DFT results

Formula  Space group  measured  Functional  Result
MnSn(BO3)2  R-3  -  r2SCAN+U  calculated minimum direct band gap 3.12 eV
double perovskite Cs2NaVCl6  -  band gap 2.64 eV (optical absorption)  PBE  calculated minimum direct band gap 0.29 eV
Sr2GaSbO6  R-3  -  HSE06  calculated minimum direct band gap 3.30 eV
Li2WO4  Fmm2  -  HSE06  calculated minimum direct band gap 4.36 eV; ρ 5.82 g cm⁻³; formation energy ΔEcp relative to the most competing phases 71 meV per atom